* NbHf₂VO₈ (Cmm2, #35): GGA-PBEsol volume per atom 11.6 Å^3/atom
* PbFCl-type ZrOS, +1.5% biaxial (001) strain at constant perpendicular cell length: r²SCAN electron band mass 0.46 mₑ
* RuTiSr₂O₆ (P4/mmm, #123), +3% biaxial (001) strain at constant perpendicular cell length: PET-OMat-S (machine-learned potential) strain energy Es 25.16 meV atom⁻¹, half-trace of the in-plane stress tensor (compression negative) 10.06 GPa
* ordered Hf₀.₅Zr₀.₂₅Ti₀.₂₅O₂ (P-42m, #111): revPBE volume per atom 11.2 Å^3/atom
* SiSBr₂ (C2/m, #12): vdW-DF electronic density of states near the Fermi level (within about 0.2 eV) 0.382 states/eV per atom
* TiSi (Cmmm), -1% uniaxial strain along [100]: GGA-PBE lowest Γ-point phonon frequency excluding acoustic modes (imaginary reported as negative) 120.7 cm⁻¹
* beta-HgS: GGA-PBEsol B0 60 GPa; vs experiment: HgS (cinnabar): bulk modulus 19.4 GPa (isothermal, powder XRD)
* ordered ScMg₀.₅Cd₀.₅AlO₄ (Pm, #6): GGA-PBEsol density 4.290 g cm⁻³, mean nearest-neighbour distance 1.945 Å, length of lattice vector a 5.677 Å, cell parameter along the b axis 3.252 Å, c-axis length 8.767 Å, β angle of the conventional unit cell 102.3 deg
* FeB (Pnma, #62): GGA-PBE electronic density of states near the Fermi level (within about 0.2 eV) 0.772 states/eV per atom, near-EF spin polarization -76.04 %, max. atomic spin moment ms 1.185 Bohr magnetons; vs experiment: ordered moment 1.1 μB (for Fe, 4 K, magnetisation)
* TiO₂ (Fd-3m, #227), under uniaxial strain of -0.8% in the [001] direction: PET-MAD-S 1.6 (machine-learned potential) volume per atom 24.1 Å^3/atom; vs experiment: unstrained TiO2 (P42/mnm): volume 10.40 Å³/atom (diffraction)
* ScGaLa₂O₆ (P4/mmm, #123): MACE-MPA-0 (machine-learned potential) lowest Γ-point phonon frequency excluding acoustic modes (imaginary reported as negative) -114.6 cm⁻¹
* VS₂ (P-3m1, #164): PBE+D3(BJ) DOS at the Fermi level 0.689 states/eV per atom, Fermi velocity averaged over the Fermi surface 3.518 10⁵ m/s